ordered Si0.5Ge0.25Sn0.25 (P3m1, trigonal), bismuth substituting for tin, Bi doping level: 25% by DFT-PBEsol → length of lattice vector a 4.082 Å, lattice parameter c 6.766 Å, average nearest-neighbor distance at the 4-coordinate dopant site 2.690 Å, lattice volume change on a per-atom basis 1.737 %
Mg2CdZnO4 (P4mm, tetragonal), (110) surface plane, film 6.6 angstroms in thickness by DFT-PBE → ionization energy 4.68 eV
ScAlN2 (P4/mmm) by DFT (LDA) → average volume per atom 9.7 A^3/atom
Y2ScAlN4 (R-3m, rhombohedral) by B3LYP → calculated largest energy gap near the Fermi level 1.685 eV, calculated highest occupied to lowest unoccupied eigenvalue gap 1.685 eV
hexagonal CdH2O2, nanosheet, thickness 1 layer by optB88-vdW → ionization energy 4.69 eV
BiAs (R3m, rhombohedral), (11-20) surface plane, film 16.7 angstroms in thickness by DFT-HSE06 → E_vac − E_CBM 4.43 eV
Na2Sn5Bi (I4/mmm, tetragonal) by WC (remark: doubtful: the cell and its end members may not have kept one structure) → energy relative to the composition-weighted average of NaSn3 and NaBi3 in their Pm-3m forms -2.452 meV/atom
SnO (Pmn21, orthorhombic), nanosheet, 3L by LAK → E_vac − E_CBM 3.00 eV; vs measured: SnO (P4/nmm): electron affinity = 3.8 eV (printed film about 4 nm thick, UPS)
Nb3CN2 (P-6m2, hexagonal), molybdenum substituting for niobium (next to 3 C and 3 N), 1 out of 12 by DFT-PBE → density of states within about 0.4 eV of the Fermi energy 0.342 states/eV per atom
ordered SnS0.25Se1.75 (C2, monoclinic) by r2SCAN+D3(BJ) (remark: doubtful: it includes the strain energy of another functional's geometry) → formation energy from the elements -0.40 eV atom⁻¹
LuCu5 (F-43m, cubic), palladium substituting for copper (16-fold site), 1 out of 20 by DFT-r2SCAN → energy of substitution -1.15 eV
Ru2Al3, film with its surfaces parallel to the (001) planes, film thickness ~14 Å by revPBE (remark: doubtful) → density of states within about 0.2 eV of the Fermi energy 0.204 states/eV per atom
InSn, (010) film, about 10 Å thick ({110} on the underlying cubic axes), with Cd for the outermost In by DFT-PBE (remark: doubtful) → density of states within about 0.2 eV of the Fermi energy 0.499 states/eV per atom
HfZrSi2SeS (P4mm, tetragonal) by DFT-PBEsol (remark: doubtful) → energy relative to the composition-weighted average of HfZrSi2S2 and HfZrSi2Se2 in their P4mm forms 10.08 meV/atom
ZrNCl (R-3m), sheet, 2 layers by r2SCAN+rVV10 → ionization energy 6.86 eV
Hf8C5N (C222) by PET-OMat-S (machine-learned potential) → transverse sound velocity vt of the polycrystalline aggregate 3.129 km s⁻¹, θD from the mean sound velocity 427.7 K
B20 NiSi, neutral silicon-site vacancy, in the silicon-rich limit, using a cell of 32 atoms by RPBE (remark: doubtful: it includes the strain energy of another functional's geometry) → E_f -0.55 eV
MgY2NiAg (Cmmm, orthorhombic) by DFT-PBEsol → density of states within about 0.4 eV of the Fermi energy 0.754 states/eV per atom
Li4ZnCd3P4 (P-43m, cubic) by HSE06@PBE → calculated band gap Eg 1.50 eV
Pb5SSe2Te2 (R3m, rhombohedral) by RPBE (remark: doubtful: it includes the strain energy of another functional's geometry) → formation energy from the elements -0.45 eV atom⁻¹
LiNbO3-type MgSiO3 by rigid-ion Morse (force field) → lowest zone-center optical phonon frequency (negative if imaginary) 200.5 1/cm
Zr2TiSnN4Cl4 (Fmm2, orthorhombic), antimony substituting for zirconium, 1 out of 6 by r2SCAN+D3(BJ) (remark: doubtful: it includes the strain energy of another functional's geometry) → energy of substitution 6.26 eV
WS2 (P63/mmc, hexagonal), nanosheet, 3L by PBE+D3(BJ) → E_vac − E_CBM 3.97 eV; vs measured: WS2 (R3m): electron affinity = 3.62 eV (film, 1 layer, inverse photoemission with UPS)
NaLiAl2O4 (C2/m, monoclinic) by SevenNet-0 (machine-learned potential) → average volume per atom 9.2 A^3/atom